{"formula": "Sb₂Te₃", "sg": "R-3m, No. 166", "case": "nanosheet, number of layers: 2", "xc": "LDA", "E_vac − E_CBM [eV]": 4.31}
{"formula": "B₂NP", "sg": "P3m1, No. 156", "case": "(11-20) facet, 8.6 Å thick", "xc": "SCAN", "E_vac − E_CBM [eV]": 3.81}
{"formula": "chalcopyrite GaCuS₂", "case": "(110) facet, 5.6 Å thick", "xc": "PBE", "E_vac − E_CBM [eV]": 4.45}
{"formula": "NbN", "sg": "I4₁md, No. 109", "case": "(110) facet, 7.1 Å thick", "xc": "HSE06", "E_vac − E_CBM [eV]": 2.42}
{"formula": "ordered InSe₀.₅S₀.₅", "sg": "P6₃mc, No. 186", "case": "nanosheet, number of layers: 3", "xc": "LDA", "remark": "doubtful", "E_vac − E_CBM [eV]": 5.37}
{"formula": "Mo3S4Se2", "case": "I substituting for S (site 3 of 4) in a sheet, 1 in 12", "xc": "PBE0@PBE", "remark": "doubtful", "E_vac − E_CBM [eV]": 3.19}
{"formula": "α-PbO2-type GeO₂", "case": "(100) facet, 6.6 Å thick", "xc": "HSE06@PBE", "E_vac − E_CBM [eV]": 6.29}
{"formula": "wurtzite GaAs", "sg": "P6₃mc, No. 186", "case": "(10-10) facet, 13.8 Å thick", "experiment": "GaAs (F-43m): electron affinity = 4.07 eV (p-type)", "xc": "rSCAN", "E_vac − E_CBM [eV]": 3.97}
{"formula": "SnP₂S₆", "sg": "R3, No. 146", "case": "nanosheet, 1 layer thick", "xc": "PBE+D3(BJ)", "E_vac − E_CBM [eV]": 4.83}
{"formula": "SnSi₂Ge₃", "sg": "P3m1, No. 156", "case": "(11-20) facet, 8.0 Å layer with hydrogen surface passivation", "xc": "PBE", "E_vac − E_CBM [eV]": 3.33}
{"formula": "ZnTe", "case": "thin (10-10)-oriented layer, ~11 Å thick", "xc": "PBE", "E_vac − E_CBM [eV]": 3.65}
{"formula": "2H-MoTe₂", "sg": "P6₃/mmc, No. 194", "case": "nanosheet, number of layers: 3", "experiment": "MoTe2 (P63/mmc): electron affinity = 4.14 eV (film, 5.6 nm, UPS valence edge combined with the Tauc gap)", "xc": "SCAN", "E_vac − E_CBM [eV]": 3.96}
{"formula": "Sc₂O₃", "sg": "C2/m, No. 12", "case": "(100) facet, 11.3 Å thick", "xc": "HSE06", "E_vac − E_CBM [eV]": 2.02}
{"formula": "monoclinic TaLaO₄", "sg": "P2₁/c, No. 14", "case": "(001) facet, 3.8 Å thick", "xc": "LDA", "E_vac − E_CBM [eV]": 1.93}
{"formula": "SiC3", "sg": "R3m", "case": "(11-20) surface, 5.6 Å film", "xc": "PBE+D3(BJ)", "E_vac − E_CBM [eV]": 4.49}
{"formula": "SiS2", "case": "(110) film, about 10 Å thick", "xc": "r2SCAN", "E_vac − E_CBM [eV]": 4.26}